Simulation summary

HISS predicts that an aluminum dopant on a gallium site (site 4 of 5) in In3Ga5Se6S2 (space group #6) (1 in every 10 substituted) has a computed widest DOS gap near the Fermi level EF of 1.992 eV and a computed occupied-unoccupied gap of 1.992 eV.
HSE06 predicts that a neutral strontium-site vacancy in SrAgCrSe3 (space group #11) (cell size N_atoms = 24) (remark: doubtful: the moment doesn't fit the electron count, so bands are partly filled on this k-mesh) has a computed widest DOS gap near the Fermi level EF of 0.874 eV, a computed occupied-unoccupied gap of 0.000 eV, a total magnetic moment per cell of 11.25 Bohr magnetons and a largest atomic spin magnetic moment of 3.284 Bohr magnetons.
PBEsol predicts that a neutral nitrogen-site vacancy (next to 3 In, 2 Sc and 1 Y) in YSc2In3N6 (space group #8) (cell size N_atoms = 24) has a computed widest DOS gap near the Fermi level EF of 0.548 eV and a computed occupied-unoccupied gap of 0.000 eV.
PBEsol predicts that a tellurium dopant on an arsenic site in MgHgSi2As4 (space group #82) (1 in every 20 substituted) has a computed widest DOS gap near the Fermi level EF of 0.630 eV and a computed occupied-unoccupied gap of 0.000 eV.
HSE06 gives a phosphorus dopant on a cadmium site in cinnabar CdTe (1 in every 12 substituted) (remark: doubtful: a missing or small moment may come from starting with too little spin, or none) a computed widest DOS gap near the Fermi level EF of 0.540 eV, a computed occupied-unoccupied gap of 0.000 eV, a total magnetic moment per cell of 0.000 Bohr magnetons and a largest atomic spin magnetic moment of 0.000 Bohr magnetons. Measurements on undoped CdTe (phase not stated) find a band gap of 1.5 eV (rounded value).
r2SCAN gives an indium dopant on a mercury site in Na2HgSnSe4 (space group #82) (1 in every 4 substituted) a computed widest DOS gap near the Fermi level EF of 1.470 eV and a computed occupied-unoccupied gap of 0.000 eV.
HSE06 gives monoclinic Ga2S3 (space group Cc) a computed widest DOS gap near the Fermi level EF of 3.009 eV and a computed occupied-unoccupied gap of 3.009 eV. In the lab, Ga2S3 (Cc) shows a band gap of 3.4 eV.
HSE06 gives a mercury dopant on a zinc site (site 5 of 5) in CdZn5Se4Te2 (space group #8) (1 in every 15 substituted) a computed widest DOS gap near the Fermi level EF of 1.487 eV and a computed occupied-unoccupied gap of 1.487 eV.
PBEsol gives Ga5AlP5Sb (space group Pmm2) a computed widest DOS gap near the Fermi level EF of 0.727 eV and a computed occupied-unoccupied gap of 0.727 eV.
r2SCAN+D4 gives Ag2BC11F10 (space group #8) (pair in the far arrangement) a computed widest DOS gap near the Fermi level EF of 2.277 eV and a computed occupied-unoccupied gap of 0.731 eV.
CAM-B3LYP predicts that Y3ScO6 (space group #148) has a computed widest DOS gap near the Fermi level EF of 9.345 eV and a computed occupied-unoccupied gap of 9.345 eV.
r2SCAN+rVV10 gives a sulfur dopant on an oxygen site (5-fold site) in RbLiCrO4 (space group #173) (1 in every 24 substituted) a computed widest DOS gap near the Fermi level EF of 2.441 eV and a computed occupied-unoccupied gap of 2.441 eV.
HSE06 gives BaSrBiSbO6 (space group #146) a computed widest DOS gap near the Fermi level EF of 3.144 eV and a computed occupied-unoccupied gap of 3.144 eV.
HSE06+D3 predicts that a sulfur dopant on a selenium site (site 3 of 4) in SiSe2 (space group #14) (1 in every 32 substituted) has a computed widest DOS gap near the Fermi level EF of 3.439 eV and a computed occupied-unoccupied gap of 3.439 eV. Experimentally, undoped SiSe2 (phase not stated) has a band gap of 2.4 eV.
r2SCAN+D3(BJ)-ATM predicts that 3R-MoS2 (space group #160) has a computed widest DOS gap near the Fermi level EF of 1.004 eV and a computed occupied-unoccupied gap of 1.004 eV.
r2SCAN+D3(BJ) predicts that Hf substituting for Bi (site 2 of 2) in Bi2O2ClBr (space group P4mm) (1 in 8) has a computed widest DOS gap near the Fermi level EF of 2.954 eV and a computed occupied-unoccupied gap of 0.000 eV.
HSE06 predicts that Ti substituting for Li in LiLa2FeO6 (space group R-3) (1 in 4) (remark: not the ground state) has a computed widest DOS gap near the Fermi level EF of 2.163 eV, a computed occupied-unoccupied gap of 2.163 eV, a total magnetic moment per cell of 15 Bohr magnetons and a largest atomic spin magnetic moment of 3.393 Bohr magnetons.
SOGGA11-X gives a neutral carbon-site vacancy in SnSi10C (space group #6) (cell size N_atoms = 48) (remark: doubtful) a computed widest DOS gap near the Fermi level EF of 1.810 eV, a computed occupied-unoccupied gap of 1.810 eV and a total magnetic moment per cell of 0.002 Bohr magnetons.
RS-DDH+SOC gives Ga7AlSb8 (space group #25) a computed widest DOS gap near the Fermi level EF of 0.341 eV and a computed occupied-unoccupied gap of 0.341 eV.
r2SCAN+D4 gives a neutral As vacancy (site 1 of 2) in Ga2Al2PAs3 (space group Amm2) (32-atom cell) a computed widest DOS gap near the Fermi level EF of 0.216 eV and a computed occupied-unoccupied gap of 0.000 eV.
HSE12s gives a neutral lanthanum-site vacancy in SrLa2RuO6 (space group #148) (cell size N_atoms = 30) a computed widest DOS gap near the Fermi level EF of 2.775 eV, a computed occupied-unoccupied gap of 2.775 eV, a total magnetic moment per cell of 9 Bohr magnetons and a largest atomic spin magnetic moment of 2.279 Bohr magnetons.
PBEsol predicts that a sulfur dopant on an oxygen site (2-fold site) in Sc2V2O7 (space group #12) (dopant: S, 14.3%) has a computed widest DOS gap near the Fermi level EF of 1.344 eV and a computed occupied-unoccupied gap of 0.324 eV.
LDA predicts that Sn5S4Se6 (space group #156) has a computed widest DOS gap near the Fermi level EF of 0.288 eV and a computed occupied-unoccupied gap of 0.288 eV. Experimentally, SnS0.8Se1.2 (alloy, P-3m1) has an optical gap of 1.53 eV (300 K, piezoreflectance).
HSE06 predicts that a cobalt dopant on an indium site in tetragonal AgInSe2 (1 in every 8 substituted) has a computed widest DOS gap near the Fermi level EF of 0.964 eV, a computed occupied-unoccupied gap of 0.000 eV, a total magnetic moment per cell of 2.001 Bohr magnetons and a largest atomic spin magnetic moment of 2.440 Bohr magnetons. When undoped AgInSe2 (chalcopyrite, I-42d) is measured, the band gap is 1.22 eV (300 K, optical absorption).
HSE06 predicts that a silicon dopant on a titanium site in Ruddlesden–Popper Sr3Ti2O7 (1 in every 8 substituted) has a computed widest DOS gap near the Fermi level EF of 3.373 eV and a computed occupied-unoccupied gap of 3.373 eV. As measured, undoped Sr3Ti2O7 (I4/mmm) has a band gap of 3.44 eV (powder, 295 K, diffuse reflectance).
LDA predicts that a cadmium dopant on a gallium site (site 4 of 4) in Ga2AsSb (space group #1) (1 in every 16 substituted) has a computed widest DOS gap near the Fermi level EF of 0.266 eV and a computed occupied-unoccupied gap of 0.000 eV. In the lab, undoped GaAs0.5Sb0.5 (alloy, F-43m) shows a band gap of 0.81 eV.
PBEsol predicts that Pd substituting for Cu in CuAlTe2 (space group I-42d) (1 in 8) has a computed widest DOS gap near the Fermi level EF of 0.986 eV and a computed occupied-unoccupied gap of 0.000 eV. Experiment gives undoped CuAlTe2 (I-42d) a band gap of 2.06 eV.
SCAN+rVV10 predicts that a 2D form of LiZnCl3 has a computed widest DOS gap near the Fermi level EF of 5.379 eV and a computed occupied-unoccupied gap of 5.379 eV.
HSE06 gives a selenium dopant on a germanium site in MgGeO3 ilmenite (1 in every 8 substituted) a computed widest DOS gap near the Fermi level EF of 4.124 eV and a computed occupied-unoccupied gap of 4.124 eV. As measured, undoped MgGeO3 (Pbca) has an optical gap of 5.68 eV (polycrystal, 295 K, diffuse reflectance).
r2SCAN0 gives WMoSe2Te2 (space group #156) a computed widest DOS gap near the Fermi level EF of 1.157 eV and a computed occupied-unoccupied gap of 1.157 eV.
HSE06 predicts that TiVCl6 (space group #12) has a computed widest DOS gap near the Fermi level EF of 1.395 eV, a computed occupied-unoccupied gap of 1.395 eV and a largest atomic spin magnetic moment of 2.323 Bohr magnetons.
HSE06 gives Ga substituting for Mg in MgO (space group Fm-3m) (12.5% Ga) (remark: doubtful: the run may have ended in a false, metastable or unconverged electronic or spin state) a computed widest DOS gap near the Fermi level EF of 3.973 eV, a computed occupied-unoccupied gap of 0.000 eV, a total magnetic moment per cell of 0.111 Bohr magnetons and a largest atomic spin magnetic moment of 0.048 Bohr magnetons. In the lab, undoped MgO (magnesia, Fm-3m) shows a band gap of 7.8 eV.